DFT results

| Formula | Space group | System | Method | Remark | Computed VBM–CBM gap [eV] | experimental value |
|---|---|---|---|---|---|---|
| WPd4 | I4/m | - | HISS | - | 0.0 | - |
| CdHg2Zn2Te5 | R3m | - | HSE06 hybrid DFT | - | 0.9 | - |
| Ag2LuGaSe2Te2 | C2 | - | B3PW91 | - | 2.0 | - |
| ZnGa2GeN4 | Pmm2 | in the ZnGa2SnN4 lattice | HSE06 hybrid DFT | - | 1.4 | unstrained ZnGa2GeN4 (alloy, P63mc): band gap = 3.02 eV |
| Sr4Au4AsP3 | Imm2 | - | HSE06 hybrid DFT | - | 0.6 | - |
| La3Y3InGa2Ge3 | C2 | -1.5% biaxial strain parallel to (001) | HSE06 hybrid DFT | - | 0.0 | - |
| AgCu2Sn | I-4m2 | - | HSE06 hybrid DFT | - | 0.0 | - |
| VMnGa | I4mm | - | SCAN+rVV10 | - | 0.0 | - |
| Mg4Au4Al3Ga | P-43m | - | HSE06 hybrid DFT | - | 0.0 | - |
| ScAgZrS4 | Imma | - | r2SCAN meta-GGA | - | 0.8 | - |
| Nb5Mo3 | Cmmm | - | r2SCAN meta-GGA | - | 0.0 | - |
| Cu2InGaO4 | P2/m | - | HSE06 hybrid DFT | - | 2.0 | - |
| CdIn4Sb4Se | R3m | - | optB88-vdW | - | 0.0 | - |
| Ba2AlO3Cl | P4/nmm | - | AM05 | - | 3.1 | - |
| B4PAsSb2 | R3m | [11-20] axis strained uniaxially by -0.5% | DFT-LDA | - | 0.4 | - |
| Mg4SeTe3 | I-42m | - | r2SCAN+D4 | - | 2.9 | - |
| BeCdSi2As4 | I-4 | - | HLE16 | - | 1.4 | - |
| Be2CdZn2S5 | R3m | - | DD-r2SCANH | - | 3.9 | - |
| ZrVI6 | P-31m | - | r2SCAN meta-GGA | not the ground state | 0.7 | - |
| CrFePd8Au2 | Fmmm | - | PBEsol+DMFT | not the ground state | 0.0 | - |
| LaYAuPd | F-43m | in the LaYIrPd lattice | HSE06 hybrid DFT | - | 0.0 | - |
| Al3B3As4Sb2 | P3m1 | biaxially strained by +1.5% in the (0001) plane, cell otherwise fixed | HSE06 hybrid DFT | - | 0.0 | - |
| Rh2ZnAl | Fm-3m | [001] axis strained uniaxially by +2% | HISS | - | 0.0 | - |
| Ta2Si | I4/mcm | +2.4% biaxial strain parallel to (110) | HSE06 hybrid DFT | - | 0.0 | unstrained Ta2Si (I4/mcm): band gap = 0 eV (metallic, no gap) |